First-principles data

EAM (force field) run on AgCu₈ (I4/mmm), +0.8% biaxial strain in the (001) plane (remark: without LO-TO splitting) finished: ω_max(Γ) = 257 cm-1
HSE run on InSnSb (P3m1), +1.5% uniaxial strain along [0001], other dimensions held (remark: without LO-TO splitting) finished: ω_max(Γ) = 127 cm-1
r2SCAN+D3(BJ) run on SiO₂ (C222₁) (remark: without LO-TO splitting) finished: ω_max(Γ) = 1262 cm-1 [observed: SiO2 (P42/mnm): highest zone-centre phonon 966.2 cm⁻¹ (Raman)]
GGA-PBEsol run on In₂SnBi₂ (C2/m) (remark: without LO-TO splitting) finished: ω_max(Γ) = 111 cm-1
rVV10 run on CdBr₂ (P3m1) (remark: without LO-TO splitting) finished: ω_max(Γ) = 174 cm-1
GGA-PBEsol run on In₂HfCl₂Br₄ (C2/m) (remark: without LO-TO splitting) finished: ω_max(Γ) = 297 cm-1
GGA-PBEsol run on Ba₂MgV₂O₈ (R-3m) (remark: without LO-TO splitting) finished: ω_max(Γ) = 988 cm-1
GGA-PBEsol run on CaZnPH (R-3m) (remark: without LO-TO splitting) finished: ω_max(Γ) = 1296 cm-1
r²SCAN run on Ag2CdGeS4 (I-42m), +2% uniaxial strain along [100] (remark: without LO-TO splitting) finished: ω_max(Γ) = 368 cm-1
r²SCAN run on Zn₃Se₂Te (P3m1) (remark: without LO-TO splitting) finished: ω_max(Γ) = 238 cm-1
vdW-DF2 run on HgNi (Pm-3m), -1.5% biaxial strain in the (001) plane (remark: without LO-TO splitting) finished: ω_max(Γ) = 133 cm-1
GFN1-xTB (tight binding) run on BN (F-43m), +4.5% shear strain between [110] and [001] (remark: without LO-TO splitting) finished: ω_max(Γ) = 1056 cm-1 [observed: unstrained BN (zinc blende (cubic), F-43m): highest zone-centre phonon 1056 cm⁻¹ (Raman scattering)]
r²SCAN run on SrCaSn₂O₆ (Pmc2₁), on the lattice of SrCaPb2O6 (remark: without LO-TO splitting) finished: ω_max(Γ) = 628 cm-1
SevenNet-0 (machine-learned potential) run on AuPdIn₂ (Pm) (remark: doubtful; without LO-TO splitting) finished: ω_max(Γ) = 141 cm-1
PET-MAD-S 1.6 (machine-learned potential) run on BeZn₃Se₄ (I-42m) (remark: without LO-TO splitting) finished: ω_max(Γ) = 474 cm-1
EAM (force field) run on PtAl₆ (C2/m) (remark: without LO-TO splitting) finished: ω_max(Γ) = 314 cm-1
PET-OMAD-S (machine-learned potential) run on BiInSe₂ (R-3m) (remark: without LO-TO splitting) finished: ω_max(Γ) = 146 cm-1
GGA-PBEsol run on cubic perovskite BaNbO₃ (Pm-3m) (remark: without LO-TO splitting) finished: ω_max(Γ) = 536 cm-1
r²SCAN run on CdHgBe₄S₆ (P3m1) (remark: without LO-TO splitting) finished: ω_max(Γ) = 651 cm-1
PET-MAD-S 1.6 (machine-learned potential) run on Li4NBr (R-3m) (remark: without LO-TO splitting) finished: ω_max(Γ) = 654 cm-1
r²SCAN run on Pd₂PtAu (P4/mmm), on the lattice of Pd2CoAu (remark: without LO-TO splitting) finished: ω_max(Γ) = 225 cm-1
GGA-PBEsol run on TiNbSb (I4mm) (remark: without LO-TO splitting) finished: ω_max(Γ) = 241 cm-1
GGA-PBEsol run on MoPt2Au2 (P-3m1) (remark: without LO-TO splitting) finished: ω_max(Γ) = 232 cm-1
GGA-PBEsol run on Cu2SnS3 (Cc), at 9 GPa (remark: without LO-TO splitting) finished: ω_max(Γ) = 394 cm-1